Simulation summary

Crystal & Symmetry & System & Method & Result & experiment \\
\hline
2H delafossite cuprous chromite & - & - & r²SCAN+U & modulus of rigidity 57 GPa; elastic modulus (E) 155 GPa & - \\
CrFeTeO$_{6}$ & P$\bar{4}$2$_{1}$m, #113 & - & r²SCAN+U & calculated energy band gap 1.79 eV & - \\
CaAsS$_{3}$ & P2$_{1}$/c, #14 & - & an optimally tuned hybrid (PBE-based, with a spin-orbit correction) & calculated energy difference ΔE$_{g}$ between the smallest direct and fundamental band gaps using the optimally tuned (OT) hybrid 0.16 eV & - \\
Ag$_{2}$Pd$_{6}$S & Fm$\bar{3}$m, #225 & - & r2SCAN meta-GGA & mean atomic volume 16.0 A^3/atom & - \\
NiNaIO$_{6}$ & P312, #149 & (11$\bar{2}$2) slab & HSE06, as a correction to r²SCAN+U+rVV10 & HSE06 depth of the valence band maximum below the vacuum level 8.62 eV; depth of the HSE06 conduction band edge below the vacuum level at the most stable surface 5.44 eV & - \\
DyCu4Ag & F-43m & - & r2SCAN meta-GGA & modulus of rigidity 44 GPa; elastic modulus (E) 117 GPa & - \\
Sc$_{4}$NiZn$_{3}$Ag$_{8}$F$_{28}$ & P$\bar{1}$, #2 & - & r2SCAN meta-GGA & modulus of rigidity 22 GPa; elastic modulus (E) 60 GPa & - \\
BaSiO$_{3}$ (barium metasilicate) & P2$_{1}$/c, #14 & - & r²SCAN+rVV10 & modulus of rigidity 36 GPa; elastic modulus (E) 93 GPa & - \\
BiAgSCl$_{2}$ & Cmcm, #63 & - & optB86b-vdW & mean atomic volume 23.9 A^3/atom & volume 24.02 Å³/atom (diffraction) \\
Ni2CrS4 & Imma & (110) surface, slab: large & r2SCAN meta-GGA & adsorption energy E$_{ads}$ of F at the r2SCAN level 0.002 eV & - \\
MgFe$_{2}$O$_{4}$ (magnesium ferrite) & Fd$\bar{3}$m, #227 & (100) slab & r²SCAN+U & anion-site hydrogen adsorption energy ΔE$_{ads}$ -1.08 eV & - \\
Zn$_{4}$AuRh$_{3}$ & Pmmm, #47 & - & r2SCAN meta-GGA & density ρ 11.54 g/cm³; energy relative to the most stable decomposition products 7 meV per atom; cohesive energy E$_{c}$ 3.61 eV per atom; density of states at the Fermi energy 0.29 per eV per atom & - \\
CoGa2 & P4/mmm & - & r2SCAN meta-GGA & modulus of rigidity 72 GPa; elastic modulus (E) 184 GPa & - \\
HfTeSe$_{4}$ & P2/m, #10 & (100) slab & r²SCAN+rVV10 & ionization potential 5.76 eV & - \\
Pd$_{4}$S (tetrapalladium sulfide) & P$\bar{4}$2$_{1}$c, #114 & (102) slab & RPBE & surface energy 0.80 J/m² & - \\
Ni$_{2}$MgP & Pnma, #62 & (211) slab, non-spin-polarized & r2SCAN meta-GGA & WF 4.24 eV & - \\